PET-MAD-S 1.6 (machine-learned potential) gives cubic LaBi (lanthanum monobismuthide) in Fm-3m, cubic (fixed LaSb cell) a bulk modulus B of 45 GPa. Experimentally, LaBi (rock salt (B1), Fm-3m) has a bulk modulus of 52 GPa (powder, high-pressure synchrotron XRD).
PET-OMat-S (machine-learned potential) gives In2GaAl3N6 in Cm (+1.5% biaxial strain in the (001) plane, other dimensions held) a strain energy per atom of 6.329 meV per atom and a mean in-plane normal stress in the tension-positive convention of 5.234 GPa.